First-principles data

formula & symmetry & system & theory & remark & heat of formation [eV/atom] & measured \\
\hline
CCo$_{2}$Se & Pmn2$_{1}$ & - & MACE-MPA-0 (machine-learned potential) & - & 0.2 & - \\
Al$_{2}$As$_{2}$Ga$_{2}$PSb & Cm & - & MACE-MPA-0 (machine-learned potential) & - & -0.3 & - \\
Ag$_{2}$CuSn & Pmm2 & - & r2SCAN+rVV10+SOC & doubtful: it includes the strain energy of another functional's geometry & 0.1 & - \\
S$_{2}$Zr & P6$_{3}$mc & 2D slab, 1 layer thick & PBE+D3(BJ) & - & -1.6 & - \\
TaV3Nb2N6 & P-6 & - & DFT-PBE & - & -1.3 & - \\
Hf2ZrTiN4 & P2/m & - & SCAN & doubtful: it includes the strain energy of another functional's geometry & -2.0 & - \\
Cd$_{4}$MgPdPtZn & Fmm2 & - & PET-OMAD-S (machine-learned potential) & - & -0.3 & - \\
AuInSn & I4mm & - & PET-MAD-S 1.6 (machine-learned potential) & - & 0.0 & - \\
AlGa$_{2}$Sb$_{3}$ & Imm2 & - & TPSS & doubtful: it includes the strain energy of another functional's geometry & -0.1 & - \\
Ni3In2Sb2 & Cm & - & MACE-MPA-0 (machine-learned potential) & - & -0.2 & - \\
K$_{2}$NbO$_{6}$Ta & Fm-3m & - & DFT-PBEsol & - & -2.7 & - \\
MoSSe & P3m1 & sheet, 1 layer & rev-vdW-DF2 & doubtful: it includes the strain energy of another functional's geometry & -0.8 & - \\
AgInTe$_{2}$ & P-42$_{1}$m & - & PET-OMAD-S (machine-learned potential) & - & -0.1 & AgInTe2 (I-42d): formation enthalpy -123 kJ/mol \\
Cl$_{3}$Ga$_{4}$N$_{3}$ & Cm & 2D slab, 1 layer thick & PBE+D3(BJ) & - & -0.6 & - \\
Ni$_{3}$Ru$_{2}$Si$_{10}$ & Immm & - & DFT (LDA) & - & -0.4 & - \\
BiSbTe3 & P21/m & - & PBE+D3(BJ) & - & -0.2 & - \\
Br$_{4}$F$_{2}$Mg$_{3}$ & I4/mmm & - & PET-MAD-S 1.6 (machine-learned potential) & - & -2.3 & - \\
ordered PbSe$_{0.25}$S$_{0.75}$ & Pm-3m & - & PET-MAD-S 1.6 (machine-learned potential) & - & -0.7 & - \\
ordered Hf$_{0.5}$Zr$_{0.5}$Si & P2$_{1}$/c & - & r2SCAN+SOC & doubtful: it includes the strain energy of another functional's geometry & -0.9 & - \\
MgGeSn2O6 & R3 & - & DFT-r2SCAN & - & -1.8 & - \\
NTe$_{2}$TiZr & R3m & - & PBE+D3(BJ) & - & -1.1 & - \\
Cd5S2Se2Te & I-4m2 & - & MACE-MPA-0 (machine-learned potential) & - & -0.6 & - \\
NbSSe & P6$_{3}$mc & - & SevenNet-l3i5 (machine-learned potential) & doubtful: it includes the strain energy of another functional's geometry & -0.9 & - \\
CrB-type CaSi & - & - & revPBE & doubtful: it includes the strain energy of another functional's geometry & -0.5 & formation enthalpy -99.2 kJ/mol (give or take 0.023, at 298 K, from vapour pressures by Knudsen effusion) \\
Cd$_{3}$SSe$_{2}$TeZn & Cm & - & PBE+D3 & doubtful: it includes the strain energy of another functional's geometry & -0.6 & - \\
In$_{2}$N$_{3}$Y & Cmcm & - & DFT-PBE & - & -0.4 & - \\
GeHfO$_{8}$SiZr & Pm & - & DFT-PBE & - & -2.7 & - \\
MoW$_{2}$ & Cmme & - & DFT-r2SCAN & doubtful: it includes the strain energy of another functional's geometry & 0.0 & - \\
BiO$_{2}$Y$_{2}$ & I4/mmm & - & DFT-PBE & - & -2.7 & - \\
C$_{3}$N$_{3}$Nb$_{4}$Ta$_{2}$ & P3m1 & - & DFT-PBEsol & doubtful: it includes the strain energy of another functional's geometry & -1.1 & - \\
Ca3La3CdPb & R-3m & - & DFT-PBEsol & - & -0.2 & - \\
Ca2Mg4AsBi3 & P3m1 & - & DFT-PBEsol & - & -0.6 & - \\